Calculated properties

ThGa2 [I41/amd, No. 141]
functional: r2SCAN
remark: without LO-TO splitting
ω_max(Γ): 264 1/cm

rutile GeO2 [P42/mnm, No. 136], at 6 GPa
functional: vdW-DF-cx
remark: without LO-TO splitting
ω_max(Γ): 835 1/cm
observed: GeO2 (rutile, P42/mnm) at ambient pressure: highest zone-centre phonon 870 cm⁻¹ (single crystal, B2g, Raman)

CdZnSeO [I212121]
functional: MACE-MPA-0 (machine-learned potential)
remark: without LO-TO splitting
ω_max(Γ): 409 1/cm

ScAg2 [I4/mmm, No. 139], +1% uniaxial strain along [110]
functional: PET-OMat-S (machine-learned potential)
remark: without LO-TO splitting
ω_max(Γ): 203 1/cm

B2 TmMg [Pm-3m]
functional: r2SCAN
remark: without LO-TO splitting
ω_max(Γ): 210 1/cm

LaBiIn2O6 [R32]
functional: MACE-MPA-0 (machine-learned potential)
remark: without LO-TO splitting
ω_max(Γ): 588 1/cm

Cd2SnCuO4 [P4mm, No. 99]
functional: MACE-MPA-0 (machine-learned potential)
remark: doubtful: it relaxed to a cell whose proportions differ from the given one's by over 8%; without LO-TO splitting
ω_max(Γ): 499 1/cm

Sn2GeC [Pm, No. 6]
functional: PET-OMat-S (machine-learned potential)
remark: without LO-TO splitting
ω_max(Γ): 927 1/cm

TaP [P-6m2, No. 187], on the lattice of MoP
functional: PBE
remark: without LO-TO splitting
ω_max(Γ): 411 1/cm
observed: unstrained TaP (I41md): highest zone-centre phonon 411 cm⁻¹ (single crystal, Raman at room temperature)

RhRu2Ni [P3m1]
functional: PET-OMat-S (machine-learned potential)
remark: without LO-TO splitting
ω_max(Γ): 272 1/cm

InGaAl2O6 [R3, No. 146]
functional: MACE-MPA-0+D3(BJ) (machine-learned potential)
remark: without LO-TO splitting
ω_max(Γ): 686 1/cm

LiPdIn2 [Fm-3m]
functional: r2SCAN
remark: without LO-TO splitting
ω_max(Γ): 311 1/cm